Computed values

formula & symmetry & case & theory & remark & calculated band gap Eg [eV] & observed \\
\hline
MgZnO2 & R3m & at 3 GPa & HSE06@PBE & - & 3.42 & Mg0.5Zn0.5O (alloy): band gap = 4.5 eV (film, metastable solid solution) \\
Al3GaN4 & P3m1 & +3% shear strain between [1-100] and [0001] & HSE06@PBE & - & 4.43 & Al3GaN4 (alloy, P63mc): band gap = 5.2 eV (film, doped, 295 K, photoluminescence) \\
Al1 B5 Ga1 In1 N8 & Pm & (001)-plane biaxial strain: -0.75% & revPBE & - & 2.56 & - \\
Al4Sb3P & P-43m & +2% uniaxial strain along [111] & GW (G₀W₀@PBE) & - & 1.31 & - \\
Sn3S5Se & P3m1 & - & PBE0@PBE & - & 2.16 & - \\
N2 Nb1 Ta1 & Pmm2 & (001)-plane biaxial strain: +2% & DFT-LDA & - & 0.00 & - \\
Zr2TiVSi8 & P2 & - & GGA-PBEsol & - & 0.00 & - \\
Hf1 S3 & P21/m & - & GW (G₀W₀@PBE) & - & 1.86 & optical gap = 2.8 eV (ZrSe3 type, optical absorption) \\
Ga1 In1 O4 Zn1 & R3m & under biaxial strain of +1.5% in the (0001) plane, other dimensions fixed & GGA-PBE & - & 1.03 & unstrained Ga1 In1 O4 Zn1 (phase not stated): band gap = 3.4 eV \\
HfZr2NbO8 & Pmm2 & -3% uniaxial strain along [100] & GGA-PBE & - & 0.00 & - \\
F3 Sn1 Tl1 & Pm-3m & - & WC & - & 0.34 & - \\
In2GaAsSb2 & P3m1 & at 1.5 GPa & HSE & - & 0.00 & - \\
Ge1 Si1 & P63/mmc & - & PW91 & - & 0.00 & Si0.5Ge0.5 (alloy, amorphous): optical gap = 1.43 eV (film, hydrogenated a-Si,Ge:H, about 50 at.% Ge, magnetron sputtered, Tauc plot) \\
chalcopyrite MgSiAs2 & I-42d & - & GLLB-SC & - & 2.16 & optical gap = 1.83 eV (at an unstated temperature) \\
HfZr2Ti2N5 & R3m & -1.5% biaxial strain in the (0001) plane & GGA-PBEsol & - & 0.00 & - \\
wolframite InTaO4 & P2/c & - & GGA-PBE & - & 3.55 & - \\
FeI2 & - & sheet, +1% biaxial strain in its plane & GGA-PBEsol & not the ground state & 0.00 & - \\
C1 Ge1 & P63/mmc & - & rVV10 & - & 0.97 & - \\
Al1 N2 Sc1 & P3m1 & +1.5% [0001] uniaxial strain & HSE & - & 4.40 & - \\
Al1 H1 O2 & Pmn21 & at 10 GPa & GW (G₀W₀@PBE) & - & 9.10 & - \\
Pd1 Si2 Ti1 & Pmc21 & under biaxial strain of +2% in the (010) plane, other dimensions fixed & GGA-PBE & - & 0.00 & - \\
TaVO5 & I4mm & at 4 GPa & GGA-PBE & doubtful: the gap is so narrow that the bands may be crossed or inverted & 0.12 & - \\
Ca1 Hf2 O6 Sr1 & P4/mmm & at 12 GPa & LAK & - & 4.63 & - \\
Se4 Ti1 Zr1 & P-4m2 & - & PBE+D3(BJ) & doubtful: so small a gap may close between the k-points & 0.03 & - \\